Calculated properties

When bismuth(III) sulfide [R-3m] is calculated with rev-vdW-DF2 (remark: without LO-TO splitting), the highest zone-center phonon is 258 cm-1.
When BaPI [Cc] is calculated with PW91 (remark: without LO-TO splitting), the highest zone-center phonon is 179 cm-1.
When GaAlNP [P3m1] ([11-20] axis strained uniaxially by +1.2%) is calculated with PET-OMat-S (machine-learned potential) (remark: without LO-TO splitting), the highest zone-center phonon is 646 cm-1.
We ran DFT-PBEsol on 2H-silicon carbide [P63mc] (remark: without LO-TO splitting) and found that its highest zone-center phonon is 826 cm-1. Measurements on SiC (3-layer polytype, F-43m) find a highest zone-centre phonon of 795 cm⁻¹ (Raman).
When ordered In0.5Ga0.5Se [P4/mmm] ((001) biaxial strain, ε∥ = +4.5%, ε⊥ = 0) is calculated with PET-OMAD-S (machine-learned potential) (remark: without LO-TO splitting), the highest zone-center phonon is 152 cm-1.
When CuPt-ordered In0.5Ga0.5P (under biaxial strain of -1% in the (0001) plane) is calculated with PET-OMAD-S (machine-learned potential) (remark: without LO-TO splitting), the highest zone-center phonon is 349 cm-1. In experiments on unstrained In0.5Ga0.5P (alloy, F-43m), the highest zone-centre phonon is 372 cm⁻¹ (infrared transmission).
We ran SevenNet-l3i5 (machine-learned potential) on Ru3Cu3Al2 [R-3m] (remark: without LO-TO splitting) and found that its highest zone-center phonon is 295 cm-1.
We ran PET-MAD-S 1.6 (machine-learned potential) on Hg2AsCl [R3m] (remark: without LO-TO splitting) and found that its highest zone-center phonon is 198 cm-1.
We ran EAM (force field) on TiCu [P63/mmc] (remark: doubtful: it relaxed to a cell whose proportions differ from the given one's by over 8%; without LO-TO splitting) and found that its highest zone-center phonon is 284 cm-1.
When BaSrTiSnO6 [F-43m] is calculated with MACE-MPA-0 (machine-learned potential) (remark: without LO-TO splitting), the highest zone-center phonon is 742 cm-1.
We ran DFT-PBE on Zr3GeO8 [Cmmm] (remark: without LO-TO splitting) and found that its highest zone-center phonon is 756 cm-1.
When Ag2InGaTe4 [Fmm2] is calculated with PET-OMAD-S (machine-learned potential) (remark: without LO-TO splitting), the highest zone-center phonon is 204 cm-1.